Computed values

Task: estimate the MACE-MPA-0 (machine-learned potential) result for PdNiGe (space group Amm2, no. 38).
Answer: V/N 13.9 Å3/atom

Task: estimate the DFT (LDA) result for NbWS4 (space group P-6m2).
Answer: V/N 17.6 Å3/atom

Q: What does rev-vdW-DF2 give for SnReS4 (space group P2/m, no. 10)?
A: The V/N is 20.1 Å3/atom.

Q: What does SevenNet-l3i5 (machine-learned potential) give for CdAl4 (space group R-3m, no. 166) (under uniaxial strain of +2% in the [11-20] direction)?
A: The V/N is 18.4 Å3/atom.

Task: estimate the DFT-PBE result for TiTa (space group P-6m2, no. 187).
Answer: V/N 18.0 Å3/atom

Task: estimate the DFT-PBEsol result for ordered CdSe0.25Te0.75 (space group P1, no. 1) (42% unlike-species pairs, Cm ordering).
Answer: V/N 32.7 Å3/atom

Task: estimate the DFT (LDA) result for copper monoxide (CuO) (space group P42/mmc, no. 131).
Answer: V/N 10.3 Å3/atom
When CuO (C2/c) is measured, the volume is 10.13 Å³/atom (diffraction).

Q: What does DFT-r2SCAN give for ordered CdSe0.5Te0.5 (space group P3m1, no. 156) (under 8 GPa)?
A: The V/N is 27.9 Å3/atom.

Q: What does WC give for ordered Ba0.5Ca0.5NbO3 (space group P4/mmm, no. 123)?
A: The V/N is 13.1 Å3/atom.

Task: estimate the DFT-PBEsol result for zinc-blende Sn0.5Ge0.5.
Answer: V/N 28.5 Å3/atom

Q: What does DFT-r2SCAN give for magnesium antimonate (MgSb2O6) (space group P-421m, no. 113)?
A: The V/N is 11.5 Å3/atom.
Measurements on MgSb2O6 (P42/mnm) find a volume of 10.97 Å³/atom (diffraction).

Task: estimate the r2SCAN+rVV10 result for TaTi2Se6 (space group C2/m, no. 12).
Answer: V/N 22.1 Å3/atom

Q: What does DFT-PBE give for Sr2TiRuO6 (space group P4/mmm, no. 123) (-3% biaxial strain parallel to (001))?
A: The V/N is 11.8 Å3/atom.

Q: What does GFN1-xTB (tight binding) give for HfTi3O8 (space group Immm) (+1.5% uniaxial strain along [010])?
A: The V/N is 9.8 Å3/atom.

Q: What does r2SCAN+D4 give for In2GaAs3 (space group P3m1, no. 156) (+4.5% biaxial strain parallel to (0001))?
A: The V/N is 28.0 Å3/atom.

Task: estimate the r2SCAN+D3(BJ) result for indium(II) sulfide (InS) (space group P63/mmc, no. 194).
Answer: V/N 26.5 Å3/atom
In experiments on InS (Pnnm), the volume is 23.29 Å³/atom (diffraction).